Calculated properties

Calculations on PdSe2Br6 [C2/m] with HSEsol yield a calculated direct band gap of 2.04 eV, a calculated density of 3.90 g cm⁻³ and an E_compound − E_competing phases of 71 meV atom⁻¹.
In the lab, LaWN3 (R3c) shows a smallest direct gap of 2.2 eV (powder). Calculations on LaWN3 [R3c] with HSE yield a calculated direct band gap of 2.27 eV.
Calculations on Th₃Pb₇Si₆O₂₅ [P1] with r²SCAN yield a magnetic moment per atom of 0.00 μB per atom.
Calculations on intermetallic Cs₈Tl₃In₃ [R3] with GGA-PBE yield a calculated energy band gap of 0.00 eV.
Calculations on barium strontium chromium fluoride (BaSrCrF₆) [Pmmm] with HSE yield a formation enthalpy of -3.46 eV atom⁻¹.
Calculations on tungsten fluoride (WF₃) [R3̄c] with HSE yield a volume of 15.7 Å³/atom.
Calculations on PaCI [Pmmn] with r2SCAN+rVV10 yield a formation enthalpy of -0.81 eV atom⁻¹.
Calculations on calcium osmium gallium silicide (Ca₃Os₂Ga₂Si₄) [Immm] with r²SCAN yield a formation enthalpy of -0.54 eV atom⁻¹.
Calculations on vacancy-ordered double perovskite HfCs₂Br₆ with r2SCAN+rVV10 yield a calculated density of 4.92 g cm⁻³, an E_compound − E_competing phases of -103 meV atom⁻¹ and a cohesive energy Ec of 3.83 eV atom⁻¹.
Calculations on K2NiF4-type VSr₂O₄ with r2SCAN+U yield a formation enthalpy of -3.01 eV atom⁻¹.
With r²SCAN, we obtain for potassium lithium osmium oxide (KLiOs₂O₆) [P6₃/mmc] a site magnetic moment (max.) of 0.81 μ_B, a volume magnetization μ0M of 0.00 T and an energy by which FM order is favored over the best competing order of -101.3 meV per magnetic atom.
With r2SCAN+U, we obtain for CoCrO₅As [C2/c] an energy by which FM order is favored over the best competing order of -11 meV per magnetic atom.
With r2SCAN+rVV10, we obtain for yttrium aluminum carbide (Y₃AlC₃) [Pmma] a magnetic moment per atom of 0.00 μB per atom.
Calculations on BaCr2Se2 [I4/mmm] with r²SCAN yield a calculated density of 5.70 g cm⁻³, an E_compound − E_competing phases of 181 meV atom⁻¹ and a cohesive energy Ec of 3.88 eV atom⁻¹.
With r²SCAN, we obtain for InTlP₂Se₆ [P1̄] a magnetic moment per atom of 0.00 μB per atom.
Calculations on Ca2AlSbN4 [I-4] with HSE yield a calculated energy band gap of 3.40 eV.
Calculations on Bi₂SiO₄Cl₂ [C2/c] with HSE yield a calculated direct band gap of 4.20 eV.
With GGA-PBE, we obtain for PrCuPtO4 [C2/c] a formation enthalpy of -1.58 eV atom⁻¹.
Calculations on Ti₂O₃F₂ [Cmmm] (compare: mixture) with PBE against the same mixture yield a PBE energy relative to the mixture of competing phases of 9 meV atom⁻¹.
With r²SCAN, we obtain for Sm4Fe3PdO12 [P21/c] a maximum altermagnetic spin splitting of 0.45 eV, an average AM spin splitting of 0.157 eV and an energy by which the lowest altermagnetic ordering is favored over its best non-AM competitor of 15.1 meV per magnetic atom.
Calculations on cesium lithium neptunium sulfide (CsLiNpS₃) [Cmcm] with r²SCAN yield a volume of 27.3 Å³/atom.
With r²SCAN, we obtain for potassium niobium oxide (KNb₅O₈) [P4/m] a formation enthalpy of -2.56 eV atom⁻¹.
Experimentally, B2O3 (Cmc21) has a bulk modulus of 169 GPa (powder, synchrotron X-ray diffraction in a diamond anvil cell). Calculations on B₂O₃-I with r2SCAN+rVV10 yield a bulk modulus B0 of 60 GPa.
Calculations on barium tantalum vanadium oxide (Ba₃TaVO₈) [P3̄] with r²SCAN yield a calculated density of 6.15 g cm⁻³, an E_compound − E_competing phases of 11 meV atom⁻¹ and a cohesive energy Ec of 6.37 eV atom⁻¹.
Calculations on magnesium titanium nickel antimonide (MgTiNi₂Sb₂) [I4̄2d] with GGA-PBE yield a calculated density of 6.64 g cm⁻³ and a cohesive energy Ec of 4.17 eV atom⁻¹.
With r²SCAN, we obtain for nickel zinc germanide (NiZnGe) [Pnma] a modulus of elasticity in shear of 50 GPa and a Young modulus of 133 GPa.
Measurements on NaTl2MoF6 (Fm-3m) find a density of 6.45 g/cm³ (elpasolite, powder). With r2SCAN+U, we obtain for sodium thallium molybdenum fluoride (NaTl₂MoF₆) [Fm3̄m] a calculated density of 6.67 g cm⁻³.
With r2SCAN+rVV10, we obtain for NaH2BS3O12 [C2] a magnetic moment per atom of 0.00 μB per atom.
Calculations on MnPdF4 [I-4m2] with r2SCAN+U yield a site magnetic moment (max.) of 4.29 μ_B, a volume magnetization μ0M of 0.00 T and an energy by which FM order is favored over the best competing order of -73 meV per magnetic atom.
When KF (Fm-3m) is measured, the exciton binding energy is 0.9 eV. Calculations on rock-salt KF (gap: G0W0) with the Bethe-Salpeter equation (on r2SCAN's bands) yield a BSE binding energy of the lowest singlet exciton of 1.741 eV, a first bright exciton energy above S1 of 0.000 meV, a total oscillator strength per unit volume of the lowest-energy bright exciton of 8.35 per nm³, a lowest bright exciton oscillator strength for optimally polarised light of 8.3 per nm³ and an energy of the lowest singlet exciton relative to the lowest triplet of 217.0 meV.
Calculations on sodium palladium fluoride (NaPdF₄) [P2₁/c] with GGA-PBE yield a site magnetic moment (max.) of 0.13 μ_B, a volume magnetization μ0M of 0.00 T and an absolute DOS spin polarization at EF of 0.0 %.
Calculations on CeNi5Ga3 [Cmcm] with r²SCAN yield a volume of 14.8 Å³/atom.